Q: What does r2SCAN give for a (110)-oriented slab of Pd-Hg compound PdHg (about 11 Å thick, with In for the outermost Hg)?
A: The calculated bandgap is 0.00 eV.

Task: estimate the GW (G₀W₀@LDA) result for trigonal ordered W0.5Mo0.5SeS (space group P3m1) (remark: doubtful).
Answer: calculated bandgap 1.05 eV
In the lab, W0.5Mo0.5SeS (alloy, P63/mmc) shows an optical gap of 1.74 eV (nanostructure, UV-Vis absorbance).

Q: What does HSE06@PBE give for a (100)-oriented surface of R-Nb2O5 (12.9 Å film)?
A: The calculated bandgap is 3.50 eV.
In experiments on bulk Nb2O5 (phase not stated), the band gap is 3.49 eV (approximate).

Q: What does PBE+D3(BJ) give for a sheet of Sb2Se2Te (space group R3m) (2 layers)?
A: The calculated bandgap is 0.35 eV.

Q: What does PBE give for the (100) surface of BaSrF4 (space group Pmn21) (4.0 Å film)?
A: The calculated bandgap is 6.40 eV.

Q: What does PBE give for a (110)-oriented surface of tetragonal Mn-Fe-Ni compound MnFe2Ni (space group P4/mmm) (3.4 Å film)?
A: The calculated bandgap is 0.00 eV.

Task: estimate the HSE06@PBE result for a free-standing 2D crystal of orthorhombic ordered SnS1.5Se0.5 (space group Pmc21) (2 layers).
Answer: calculated bandgap 1.61 eV

Q: What does HSEsol give for monoclinic ScInGa2Al4O12 (space group Pm)?
A: The calculated bandgap is 4.65 eV.

Q: What does HSE06@PBE give for a (100)-oriented surface of orthorhombic B3NP2 (space group Imm2) (9.0 Å film)?
A: The calculated bandgap is 1.98 eV.

Q: What does HSE06@PBE give for a (11-20)-oriented surface of trigonal LiNbO3 (5.2 Å film)?
A: The calculated bandgap is 5.44 eV.
In experiments on bulk LiNbO3 (R3c), the optical gap is 3.78 eV.

Q: What does PBE give for the (001) surface of scheelite-type PbWO4 (space group I41/a) (9.0 Å film)?
A: The calculated bandgap is 3.25 eV.
In the lab, bulk PbWO4 (I41/a) shows a band gap of 4.7 eV (thermoluminescence and photocurrent).

Q: What does SCAN give for In2AsSb (space group P3m1)?
A: The calculated bandgap is 0.00 eV.
When InAs0.50Sb0.50 (alloy, zinc blende, F-43m) is measured, the band gap is 0.11 eV (film, 5 K, magneto-infrared transmission).

Task: estimate the PBE0@PBE result for monoclinic ZrSn2S3Se3 (space group Cm).
Answer: calculated bandgap 1.81 eV

Q: What does PBE give for the (010) surface of SnGeO4 (space group P21/c) (4.7 Å film)?
A: The calculated bandgap is 1.94 eV.

Task: estimate the LDA result for a (010)-oriented surface of orthorhombic Ge5Si (space group Imm2) (6.1 Å film, hydrogen-capped).
Answer: calculated bandgap 1.29 eV

Task: estimate the HSE06@PBE result for a free-standing 2D crystal of ordered GeTe0.5Se0.5.
Answer: calculated bandgap 1.37 eV

Task: estimate the HSE06@PBE result for layered Cs3Sb2I9.
Answer: calculated bandgap 1.94 eV
Experiment gives it a band gap of 2.04 eV (2D layered, approximate).

Task: estimate the HSE06@PBE result for a free-standing 2D crystal of orthorhombic lead bromide (PbBr2) (space group Pnma) (3 layers).
Answer: calculated bandgap 3.42 eV

Task: estimate the RPBE result for rhombohedral ordered Mg0.5Zn0.5Si0.5Ge0.5O3 (space group R3).
Answer: calculated bandgap 3.75 eV

Task: estimate the RPBE result for a (100) film of MnAlGe (about 8 Å thick, with Cr for the outermost Mn).
Answer: calculated bandgap 0.00 eV

Q: What does r2SCAN give for tetragonal AlB2N3 (space group I-4m2)?
A: The calculated bandgap is 3.75 eV.

Q: What does PBEsol give for a (11-20)-oriented surface of rhombohedral indium gallium oxide (InGaO3) (space group R3c) (7.9 Å film)?
A: The calculated bandgap is 1.45 eV.
When bulk InGaO3 (β-Ga2O3 type, C2/m) is measured, the band gap is 3.3 eV (approximate).

Task: estimate the PBE result for a (100) film of NiPt (about 9 Å thick ({111} on the underlying cubic axes), with Pd for the outermost Pt).
Answer: calculated bandgap 0.00 eV

Task: estimate the WC result for orthorhombic ordered Al0.75Ga0.25Te0.75Se0.25 (space group Immm).
Answer: calculated bandgap 0.00 eV